Calculated properties

| compound | symmetry | system | theory | remark | ω_max(Γ) [1/cm] | measured |
|---|---|---|---|---|---|---|
| PdPtSi2 | Pmn2_1, orthorhombic | - | SevenNet-l3i5 (machine-learned potential) | without LO-TO splitting | 359 | - |
| InGa4N2As3 | R3m, rhombohedral | at 3 GPa | DFT-r2SCAN | without LO-TO splitting | 631 | - |
| MgLa2TiO6 | R-3, rhombohedral | - | DFT-HSE06 | without LO-TO splitting | 741 | MgLa2TiO6 (P21/c): highest zone-centre phonon 722.2 cm⁻¹ (powder, Raman) |
| Bi3SbS3Te3 | Pm, monoclinic | uniaxial [010] strain of -1.6% | rVV10 | without LO-TO splitting | 220 | - |
| Si2N2O | Cmc21 | - | PET-OMAD-S (machine-learned potential) | without LO-TO splitting | 1055 | - |
| Sb4Se3 | Pnma, orthorhombic | - | PET-OMat-S+D3(BJ) (machine-learned potential) | doubtful: it relaxed to a cell whose proportions differ from the given one's by over 8%; without LO-TO splitting | 201 | - |
| In2BiSe | R-3m, rhombohedral | lattice fixed to that of In2BiTe | DFT (LDA) | without LO-TO splitting | 104 | - |
| SnSe | Fmm2 | at 4 GPa | rVV10 | without LO-TO splitting | 160 | - |
| In4SeS3 | Cm, monoclinic | -1% equibiaxial strain in (100) | HSE06+D3(BJ) | without LO-TO splitting | 328 | - |
| LaCo2PbSi | I4mm, tetragonal | - | DFT-HSE06 | without LO-TO splitting | 394 | - |
| MgSeO4 | I-4 | - | HISS | without LO-TO splitting | 1005 | - |
| zincblende aluminum phosphide | F-43m, cubic | - | DFT-r2SCAN | without LO-TO splitting | 440 | zone-centre TO phonon 54.6 meV (300 K) |
| Cu2InGaSe2S2 | Fmm2, orthorhombic | under uniaxial strain of -2.25% in the [010] direction, other dimensions fixed | DFT-PBEsol | without LO-TO splitting | 333 | - |
| TiFe2Pb | Fm-3m | - | PET-OMat-S (machine-learned potential) | without LO-TO splitting | 228 | - |
| Tl3SbSe3 | R3m, rhombohedral | - | DFT-r2SCAN | without LO-TO splitting | 211 | - |
| HfTiNbN3 | I4mm, tetragonal | at 4.5 GPa | DFT-r2SCAN | without LO-TO splitting | 669 | - |
| ScWO4 | Cmmm, orthorhombic | - | DFT-PBEsol | without LO-TO splitting | 817 | - |
| WRu3Al2 | P4/mmm, tetragonal | -2% equibiaxial strain in (100) | HISS | without LO-TO splitting | 442 | - |
| Mg2ZnS3 | Cc, monoclinic | - | DFT-PBEsol | without LO-TO splitting | 352 | - |
| Ga6P4AsSb | P3m1, trigonal | - | GFN1-xTB (tight binding) | without LO-TO splitting | 334 | - |
| Cs2Au6Se3S | Cm, monoclinic | lattice fixed to that of Fr2Au6Se3S | DFT-PBEsol | without LO-TO splitting | 333 | - |
| BaPbSO6 | P312, trigonal | lattice fixed to that of RaPbSO6 | DFT-PBEsol | without LO-TO splitting | 670 | - |
| Cs2ScCl5 | P4/mmm | - | PET-OMat-S (machine-learned potential) | without LO-TO splitting | 298 | - |
| WMoSe4 | Cm, monoclinic | - | HSE06+D3 | without LO-TO splitting | 357 | - |